DFT results

| formula | space group | system | expt. | theory | remark | result |
|---|---|---|---|---|---|---|
| Heusler Ni₂MnSn | - | - | a = 6.052 Å (L2_1) | PBE0 | - | cell parameter a 6.051 Å |
| RhGa₃ intermetallic | P4₂/mnm, #136 | - | a = 6.481, c = 6.527 Å (powder XRD) | vdW-DF3-opt2 | - | cell parameter a 6.517 Å; c lattice constant 6.638 Å |
| orthorhombic perovskite LaGaO₃ | - | - | - | PBE0 | - | orientation-averaged shear modulus G 89.8 GPa; effective isotropic Young modulus Y 231 GPa; Poisson's ratio of a randomly oriented polycrystal 0.285; elastic tensor component C11 271 GPa; elastic tensor component C12 111 GPa; elastic tensor component C13 115 GPa |
| jadarite NaLiHSiB₃O₈ | - | - | - | B3LYP | - | calculated bandgap 7.31 eV |
| rutile NiF₂ | P4₂/mnm, #136 | - | longitudinal speed of sound 6.147 km/s (rutile, 300 K, isotropic Hill average from single-crystal elastic constants, ultrasonic pulse), transverse speed of sound 3.088 km/s (rutile, 300 K, isotropic Hill average from single-crystal elastic constants, ultrasonic pulse), Debye temperature 461.9 K (rutile, 300 K, from elastic constants, from Hill average sound velocities at room temperature, ultrasonic pulse) | PBE+U | - | v_L 5.92 km s⁻¹; transverse speed of sound 3.03 km s⁻¹; Debye characteristic temperature 434 K |
| PrNi₅ intermetallic | P6/mmm, #191 | - | volume 14.12 Å³/atom (diffraction) | r²SCAN | - | mean atomic volume 13.8 Å³/atom |
| orthorhombic LaInO3 | Pnma | on the r2SCAN structure | - | LAK | - | calculated bandgap 3.85 eV |
| thorium nitride Th₃N₄ | R3̄m, #166 | - | - | r2SCAN+rVV10 | - | cohesive energy E_coh 7.36 eV per atom |
| stannite-type Cu₂CdSnSe₄ | - | - | volume 24.26 Å³/atom (diffraction) | r²SCAN | - | mean atomic volume 24.6 Å³/atom |
| Tl2Hg3Se4 | C2/c | - | optical gap 1.57 eV (at an unstated temperature) | r²SCAN | - | calculated minimum direct band gap 1.55 eV |
| pyrochlore La₂Hf₂O₇ | Fd3̄m, #227 | - | a = 10.78 Å (pyrochlore) | r2SCAN+D4 | - | cell parameter a 10.753 Å |
| ZrGeO4 | I41/a | - | volume 10.41 Å³/atom (diffraction) | r2SCAN, at 300 K with vibrations | - | mean atomic volume 10.6 Å³/atom |
| barium tin sulfide BaSn₂S₅ | Pccn, #56 | - | - | PBEsol | - | E_form -0.89 eV per atom |
| cesium holmium zinc telluride CsHoZnTe₃ | Cmcm, #63 | - | band gap 2.12 eV (approximate value) | HSEsol | 4f levels left out | calculated bandgap 2.00 eV |
| Ba3V2O8 | R-3m | - | - | PBEsol | - | maximum Gamma-point phonon wavenumber with the LO-TO correction 922 cm⁻¹ |
| rock-salt RbCl | - | structure from r2SCAN with the rVV10 vdW correction | band gap 8.3 eV | PBE0 | - | calculated minimum direct band gap 7.09 eV |
| Na₂In₂SiS₆ | Cc, #9 | - | - | PBEsol | - | E_form -0.85 eV per atom |
| pyrite-type SiAs₂ | - | - | volume 18.21 Å³/atom (diffraction) | BEEF-vdW | - | mean atomic volume 19.2 Å³/atom |
| rock-salt YN | Fm-3m | - | smallest direct gap 1.45 eV (powder, optical absorption edge) | PBE0 | - | calculated minimum direct band gap 2.19 eV |
| lanthanum zirconium oxide La₂Zr₂O₇ | Fd3̄m, #227 | - | a = 10.793 Å (298 K) | PBE | - | cell parameter a 10.858 Å |
| HfAu₂ intermetallic | I4/mmm, #139 | - | - | BLYP | - | E_form -0.56 eV per atom |
| thenardite-type Cd₂SiO₄ | - | - | - | r²SCAN | - | mean atomic volume 12.5 Å³/atom |
| rock-salt UO | - | - | volume 14.89 Å³/atom (diffraction) | vdW-DF3-opt2 | - | mean atomic volume 14.1 Å³/atom |
| orthorhombic ZnGeN₂ | - | - | - | r2SCAN+rVV10 | - | E_form -0.40 eV per atom |
| trigonal SbI₃ | - | - | band gap 2.2 eV | HSE06, corrected for spin-orbit coupling | - | calculated minimum direct band gap 2.79 eV |
| tolbachite (CuCl2) | C2/m | - | - | rVV10 | in its own antiferromagnetic order | magnetization M 0.00 μB/atom |
| LiOH | P4/nmm | - | - | LDA | - | calculated bandgap 4.27 eV |
| dimorphite (As₄S₃) | - | - | - | r2SCANh | - | E_form -0.14 eV per atom |
| tetragonal MgH₂ | - | - | volume 10.27 Å³/atom (diffraction) | r²SCAN | - | mean atomic volume 10.0 Å³/atom |
| Li₂B₄O₇ | I4₁cd, #110 | - | - | HSE06+D3 | - | ε_∞ 2.49 |
| rock-salt MgS | Fm-3m | - | electronic permittivity 5.11 (rock-salt) | PBEsol | - | ε_∞ 5.53 |
| lacunar spinel GaV4Se8 | F-43m | - | - | r2SCAN+rVV10 | - | spin magnetic moment of V 1.27 Bohr magnetons |